LDA predicts that AlCo₂Ta (Fm3̄m, #225) has an electronic density of states near the Fermi level (within about 0.4 eV) of 0.819 states/eV per atom and a largest single-site spin moment (m_max) of 0.633 μ_B. When it is measured, the ordered moment is 0.75 μB (for Co).
r2SCAN+SOC predicts that Si on the C site (Si_C) (site 1 of 4) in Ti₂Ta₅C₇ (R3̄m, #166) (14.3% Si) has an electronic density of states near the Fermi level (within about 0.4 eV) of 0.349 states/eV per atom.